HSE06+D3(BJ)-ATM run on In3Ga2AlP6 in C222 finished: calculated energy gap = 2.07 eV
GGA-PBEsol run on KInHf2Se6 in Amm2, at 4 GPa finished: calculated energy gap = 0.00 eV
PBEsol0 run on cubic BaTiO3 finished: calculated energy gap = 3.75 eV [expt.: band gap 3.41 eV (thermal gap from high-temperature equilibrium conductivity (above 600 C), conductivity minimum vs PO2)]
HSE06@PBE run on monoclinic W4S7Te in Cm, -0.8% uniaxial strain along [100] finished: calculated energy gap = 1.34 eV
mBJ run on monoclinic InGa2AlO6 in Cm, +1.5% biaxial strain in the (001) plane, other dimensions held finished: calculated energy gap = 4.26 eV
revPBE run on cubic Re3MoO12 in Im-3m finished: calculated energy gap = 0.00 eV
r²SCAN run on Na2Zn2CSe in P4mm, +3% uniaxial strain along [110] finished: calculated energy gap = 0.82 eV
rev-vdW-DF2 run on BP in P-6m2 finished: calculated energy gap = 0.65 eV [expt.: BP (F-43m): band gap 2.0 eV (298 K)]
GW (G0W0 from PBE) run on cubic TlCl in Fm-3m, +0.75% uniaxial strain along [001] finished: calculated energy gap = 3.96 eV [expt.: unstrained TlCl (Pm-3m): band gap 3.2 eV (single crystal, luminescence excitation spectra)]
PW91 run on rhombohedral MgLa2BiO6 in R-3, at 12 GPa finished: calculated energy gap = 0.00 eV
GW (G0W0 from PBE) run on trigonal Cd2SeTe in P3m1, at 4 GPa finished: calculated energy gap = 1.01 eV
RPBE run on tetragonal SrFeCO2 in P4/mmm, +1.5% uniaxial strain along [001] finished: calculated energy gap = 0.00 eV
LDA run on monoclinic GaAlO3 in Cm, +1% uniaxial strain along [010] finished: calculated energy gap = 2.73 eV [expt.: GaAlO3 (alloy, R-3c): band gap 6.45 eV (film, XPS energy-loss onset)]
GW (G0W0 from PBEsol) run on monoclinic SnSi2O6 in C2 finished: calculated energy gap = 6.00 eV
HSE run on hexagonal Fe2SbTe in P-6m2, -1.6% uniaxial strain along [0001] finished: calculated energy gap = 0.00 eV
RPBE+D3+SOC run on hexagonal SrCuP in P6_3/mmc finished: calculated energy gap = 0.00 eV
LDA run on rhombohedral Cd2SnGeO6 in R3, on the lattice of Zn2SnGeO6 finished: calculated energy gap = 2.18 eV
r²SCAN run on tetragonal La3Ni2B2N3 in I4/mmm, +1.2% biaxial strain in the (001) plane finished: calculated energy gap = 0.00 eV [expt.: unstrained La3Ni2B2N3 (I4/mmm): band gap 0 eV (a metal, no gap)]
r²SCAN run on orthorhombic MgSiP2O8 in Amm2 finished: calculated energy gap = 4.35 eV
HSE06@PBE run on tetragonal ZrS2 in I4_1/amd finished: calculated energy gap = 1.41 eV [expt.: ZrS2 (phase not stated): band gap 1.68 eV (indirect)]
GGA-PBEsol run on orthorhombic In2Ga2SeTe3 in Pmm2, at 4.5 GPa finished: calculated energy gap = 0.00 eV
vdW-DF-cx run on hexagonal TaMoSe2Te2 in P-6m2, +2.4% biaxial strain in the (0001) plane finished: calculated energy gap = 0.00 eV
vdW-DF-C09 run on hexagonal WHfSe2Te2 in P-6m2 finished: calculated energy gap = 0.00 eV
LAK run on 39R-SiC finished: calculated energy gap = 2.67 eV [expt.: SiC (4H polytype, P63mc): band gap 3.26 eV]